DFT results

Task: estimate the vdW-DF2 result for Ni3Se (space group Cmcm, no. 63) (with the lattice vectors of Pd3Se).
Answer: D(E) averaged from about 0.2 eV below to about 0.2 eV above EF 1.631 states/eV per atom, spin polarization P close to the Fermi level -31.72 % and largest local magnetic moment (spin contribution) 0.155 μB

Q: What does SCAN give for Mg2Ti4CN (space group P-3m1, no. 164)?
A: The D(E) averaged from about 0.2 eV below to about 0.2 eV above EF is 0.609 states/eV per atom.

Task: estimate the AM05 result for Mn4FePtCo4 (space group P4mm, no. 99).
Answer: D(E) averaged from about 0.2 eV below to about 0.2 eV above EF 1.120 states/eV per atom, spin polarization P close to the Fermi level 35.92 % and largest local magnetic moment (spin contribution) 2.864 μB

Q: What does r²SCAN give for CuPt2CoAl4 (space group Cmmm, no. 65)?
A: The D(E) averaged from about 0.2 eV below to about 0.2 eV above EF is 0.387 states/eV per atom.

Task: estimate the LDA result for V2Rh3 (space group I4/mmm).
Answer: D(E) averaged from about 0.2 eV below to about 0.2 eV above EF 1.250 states/eV per atom

Q: What does rSCAN give for LaO2 (space group Fm-3m, no. 225)?
A: The D(E) averaged from about 0.2 eV below to about 0.2 eV above EF is 1.886 states/eV per atom and the average band velocity magnitude at EF is 1.635 10⁵ m/s.

Q: What does r²SCAN give for CeCoNiBi2 (space group P4/nmm, no. 129) (remark: doubtful)?
A: The D(E) averaged from about 0.2 eV below to about 0.2 eV above EF is 1.004 states/eV per atom, the spin polarization P close to the Fermi level is 50.76 % and the largest local magnetic moment (spin contribution) is 0.966 μB.

Q: What does LDA give for CsFeSb (space group P4/nmm) (at 8 GPa)?
A: The D(E) averaged from about 0.2 eV below to about 0.2 eV above EF is 1.039 states/eV per atom and the largest local magnetic moment (spin contribution) is 1.270 μB.

Q: What does r²SCAN give for ZrNi2Si2 (space group I4/mmm) (+2.25% shear strain between [100] and [001])?
A: The D(E) averaged from about 0.2 eV below to about 0.2 eV above EF is 0.546 states/eV per atom, the E_strained − E_unstrained is 2.227 meV per atom and the tangential stress is 2.347 GPa.

Q: What does WC give for RuIrNi2Al4 (space group Pmm2, no. 25)?
A: The D(E) averaged from about 0.2 eV below to about 0.2 eV above EF is 0.439 states/eV per atom.

Task: estimate the LDA (VWN) result for Co2AuSn (space group P4/mmm, no. 123) (+1% biaxial strain parallel to (100)).
Answer: D(E) averaged from about 0.2 eV below to about 0.2 eV above EF 0.935 states/eV per atom, average band velocity magnitude at EF 1.826 10⁵ m/s, spin polarization P close to the Fermi level -67.56 % and largest local magnetic moment (spin contribution) 0.638 μB

Q: What does GGA-PBEsol give for CoPtCu5 (space group Cm, no. 8) (under biaxial strain of +2% in the (001) plane, other dimensions fixed)?
A: The D(E) averaged from about 0.2 eV below to about 0.2 eV above EF is 0.738 states/eV per atom, the spin polarization P close to the Fermi level is -55.30 %, the largest local magnetic moment (spin contribution) is 1.656 μB, the E_strained − E_unstrained is 11.79 meV per atom and the half-trace of the in-plane stress tensor (compression negative) is 7.527 GPa.

Q: What does r2SCAN+D3(BJ)-ATM give for ordered AgCdIn0.5Ga0.5 (space group Pm, no. 6) (+2.4% biaxial strain parallel to (001))?
A: The D(E) averaged from about 0.2 eV below to about 0.2 eV above EF is 0.313 states/eV per atom, the E_strained − E_unstrained is 5.878 meV per atom and the half-trace of the in-plane stress tensor (compression negative) is 1.984 GPa.

Task: estimate the r²SCAN result for RuRhNi3Al5 (space group P4mm, no. 99).
Answer: D(E) averaged from about 0.2 eV below to about 0.2 eV above EF 0.433 states/eV per atom

Q: What does GGA-PBEsol give for HfPd (space group P4/nmm, no. 129) (-1.5% biaxial strain parallel to (110))?
A: The D(E) averaged from about 0.2 eV below to about 0.2 eV above EF is 0.798 states/eV per atom, the average band velocity magnitude at EF is 2.962 10⁵ m/s, the E_strained − E_unstrained is 8.632 meV per atom and the half-trace of the in-plane stress tensor (compression negative) is -4.867 GPa.

Q: What does r²SCAN give for Mn3Ge (space group Pm-3m, no. 221) (uniaxially strained by +3% along [001], zero transverse strain)?
A: The D(E) averaged from about 0.2 eV below to about 0.2 eV above EF is 0.633 states/eV per atom, the average band velocity magnitude at EF is 3.025 10⁵ m/s, the spin polarization P close to the Fermi level is -37.67 % and the largest local magnetic moment (spin contribution) is 3.153 μB.
As measured, Mn3Ge (P63/mmc) has an ordered moment of 2.5 μB (for Mn, roughly, at 100 K, by neutron diffraction, on a powder).